- monoclinic KPO3NH3 (P21/c): DFT-r2SCAN dE_g/dP 111 meV/GPa, calculated change in band gap per unit volumetric strain -3.54 eV, calculated direct band gap deformation potential ∂Eg,dir/∂ln V -3.71 eV, bulk modulus B 32.0 GPa
- (NH4)2PaF7 (P21/c): r2SCAN+rVV10 dE_g/dP 10.5 meV/GPa, calculated change in band gap per unit volumetric strain -0.40 eV, calculated direct band gap deformation potential ∂Eg,dir/∂ln V -0.50 eV, bulk modulus B 38.5 GPa
- AgIn3As2S2 (P-4m2): r2SCAN+rVV10 dE_g/dP 45.5 meV/GPa, calculated change in band gap per unit volumetric strain -2.76 eV, calculated direct band gap deformation potential ∂Eg,dir/∂ln V -2.76 eV, bulk modulus B 60.7 GPa
- o-Zr3N4: DFT-r2SCAN dE_g/dP 2.1 meV/GPa, calculated change in band gap per unit volumetric strain -0.41 eV, calculated direct band gap deformation potential ∂Eg,dir/∂ln V -0.85 eV, bulk modulus B 197 GPa; vs experiment: Zr3N4 (I-43d): bulk modulus = 217 GPa (give or take 20, corrected for porosity, by picosecond laser ultrasonics, on a porous, oxygen-bearing polycrystal)
- hexagonal Ba4OI6 (P63mc): r2SCAN+rVV10 dE_g/dP -19.1 meV/GPa, calculated change in band gap per unit volumetric strain 0.49 eV, calculated direct band gap deformation potential ∂Eg,dir/∂ln V 0.40 eV, bulk modulus B 25.8 GPa
- monoclinic Rb2H3PO8Se (Pc): DFT-r2SCAN dE_g/dP 90.8 meV/GPa, calculated change in band gap per unit volumetric strain -2.06 eV, calculated direct band gap deformation potential ∂Eg,dir/∂ln V -2.23 eV, bulk modulus B 22.7 GPa
- thortveitite-type Cd2As2O7 (C2/m): DFT-r2SCAN dE_g/dP 30.7 meV/GPa, calculated change in band gap per unit volumetric strain -3.12 eV, calculated direct band gap deformation potential ∂Eg,dir/∂ln V -5.76 eV, bulk modulus B 102 GPa
- cubic Be3Cd4Si3O12S (P-43n): DFT-r2SCAN dE_g/dP 40.9 meV/GPa, calculated change in band gap per unit volumetric strain -5.05 eV, calculated direct band gap deformation potential ∂Eg,dir/∂ln V -5.27 eV, bulk modulus B 123 GPa